When Zr2CIn MAX phase (P63/mmc) is calculated with DFT (PBE), the electronic DOS in a window of about ±0.2 eV centered on the Fermi energy is 0.281 states/eV per atom.
When ordered Mg0.5Zn0.5O (Pmn21) (uniaxial strain ε = -2% along [010]) is calculated with WC, the calculated band gap is 1.74 eV. Measurements on Mg0.5Zn0.5O (alloy) find a band gap of 4.5 eV (film).
When MoB2 (P63/mmc) is calculated with r²SCAN+rVV10, the electronic DOS in a window of about ±0.2 eV centered on the Fermi energy is 0.189 states/eV per atom.
When body-centered tetragonal In is calculated with PBE+D3, the elastic Debye temperature θD is 96.83 K. Measurements on In (I4/mmm) find a Debye temperature of 109 K (tetragonal, approximate).
We ran rev-vdW-DF2 on Hg3SO6 (P3121) (+1.2% biaxial strain in the (0001) plane) and found that its average electron effective mass is 0.34 m_e.
When NiZn3 (Pm-3m) is calculated with PET-OMat-S (machine-learned potential), the incompressibility is 111 GPa.
When La2Ti3AuSi4 (P-4m2) (fixed La2Mn3AuSi4 cell) is calculated with DFT-LDA, the ⟨dNN⟩ is 2.512 angstrom and the mean distance d_avg of the 4 nearest atoms from the Ti site is 2.472 angstrom.
We ran GW (G0W0@PBE) on InF3 (R-3c) and found that its calculated band gap is 7.43 eV. In the lab, it shows a band gap of 8.2 eV.
We ran PET-OMAD-S (machine-learned potential) on 2H delafossite CuInO2 (-1% equibiaxial strain in (0001)) (remark: without LO-TO splitting) and found that its maximum zone-center phonon frequency (no LO-TO splitting) is 707 1/cm. In the lab, unstrained CuInO2 (3-layer polytype, R-3m) shows a highest zone-centre phonon of 678 cm⁻¹ (powder, Raman).
When Pt (Fm-3m) is calculated with DFT-LDA, the V/N is 14.7 Å3/atom. In experiments on it, the volume is 15.08 Å³/atom (diffraction).
We ran DFT (PBE) on CrMnSi2 (P21) and found that its electronic DOS in a window of about ±0.2 eV centered on the Fermi energy is 0.783 states/eV per atom, its spin polarization P close to the Fermi level is -0.13 % and its largest local magnetic moment (spin contribution) is 1.247 Bohr magnetons.
When TaNb3C4 (P-6m2) is calculated with DFT-LDA, the calculated band gap is 0.00 eV.
We ran PET-MAD-S 1.6+D3(BJ) (machine-learned potential) on In6Ga6TeS2Se9 (P31m) (+2.4% biaxial strain in the (0001) plane) and found that its V/N is 27.8 Å3/atom.
We ran DFT (PBEsol) on Bi3As5 (R3m) (remark: doubtful: differences from other cells or methods may come from unequal k-meshes, smearings or other settings) and found that its incompressibility is 49 GPa.
We ran revPBE on B1 LaN (+2.4% [001] uniaxial strain, lateral dimensions fixed) and found that its calculated band gap is 0.00 eV.
We ran optB88-vdW on ordered Hf0.5Ti0.5O2 (C2) (-1% equibiaxial strain in (001)) and found that its V/N is 12.9 Å3/atom.